formula, space group, case, expt., functional, remark, result
cubic Ge3N4, I-43d, "Ga at the Ge position, 1 in 12", -, DFT (r2SCAN), -, calculated maximum bandgap in the neighbourhood of the Fermi energy 2.269 eV; calculated energy gap between occupied and unoccupied states 0.000 eV
monoclinic GeSi3, P2/m, -, -, DFT (LDA), -, calculated maximum bandgap in the neighbourhood of the Fermi energy 0.370 eV; calculated energy gap between occupied and unoccupied states 0.370 eV
trigonal MoWS2Se2, P3m1, under -1.5% of biaxial strain in the (0001) plane, "MoWS2Se2 (alloy, P63/mmc): optical gap 1.74 eV (nanostructure, UV-Vis absorbance)", HSEsol, -, calculated maximum bandgap in the neighbourhood of the Fermi energy 1.474 eV; calculated energy gap between occupied and unoccupied states 1.474 eV
tetragonal Ag3Na3O2I2, P-4m2, "neutral interstitial O, 30-atom cell", -, hybrid DFT (HSE06), -, calculated maximum bandgap in the neighbourhood of the Fermi energy 1.637 eV; calculated energy gap between occupied and unoccupied states 1.637 eV
hexagonal Ge3Si3N8, P-6, "neutral N vacancy (next to 3 Si), 28-atom cell", -, HSEsol, -, calculated maximum bandgap in the neighbourhood of the Fermi energy 2.949 eV; calculated energy gap between occupied and unoccupied states 0.000 eV; largest atomic spin magnetic moment 0.105 μ_B
trigonal In4TeSeS2, P3m1, "P at the Se position, under -1.5% of biaxial strain in the (0001) plane (on the ordered crystal's own axes), 1 in 4", -, PBE+D3, "doubtful: the moment doesn't fit the electron count, so bands are partly filled on this k-mesh", calculated maximum bandgap in the neighbourhood of the Fermi energy 0.272 eV; calculated energy gap between occupied and unoccupied states 0.000 eV
tetragonal Ti3SrBa2O9, P4mm, "Ga at the Ti position (site 3 of 3), 1 in 6", -, r2SCAN+rVV10, "doubtful: the moment doesn't fit the electron count, so bands are partly filled on this k-mesh", calculated maximum bandgap in the neighbourhood of the Fermi energy 2.061 eV; calculated energy gap between occupied and unoccupied states 0.000 eV
trigonal ZrHfS3Se, P3m1, -, -, r2SCAN+rVV10, -, calculated maximum bandgap in the neighbourhood of the Fermi energy 0.701 eV; calculated energy gap between occupied and unoccupied states 0.701 eV
InGaO3, R32, -, "InGaO3 (β-Ga2O3 type, C2/m): band gap 3.3 eV (approximate)", PBE0@PBE, -, calculated maximum bandgap in the neighbourhood of the Fermi energy 3.954 eV; calculated energy gap between occupied and unoccupied states 3.954 eV
trigonal AlGaAsSb, P3m1, "neutral As-on-Sb antisite, 36-atom cell", -, PBE+D3(BJ), -, calculated maximum bandgap in the neighbourhood of the Fermi energy 0.383 eV; calculated energy gap between occupied and unoccupied states 0.383 eV
SrGaSnH, P3m1, -, -, hybrid DFT (HSE06), -, calculated maximum bandgap in the neighbourhood of the Fermi energy 0.990 eV; calculated energy gap between occupied and unoccupied states 0.990 eV
monoclinic HfO2, P21/c, "Zr substituting for Hf, 1 in 8", "undoped HfO2 (monoclinic, P21/c): band gap 5.7 eV", DFT (LDA), -, calculated maximum bandgap in the neighbourhood of the Fermi energy 3.698 eV; calculated energy gap between occupied and unoccupied states 3.698 eV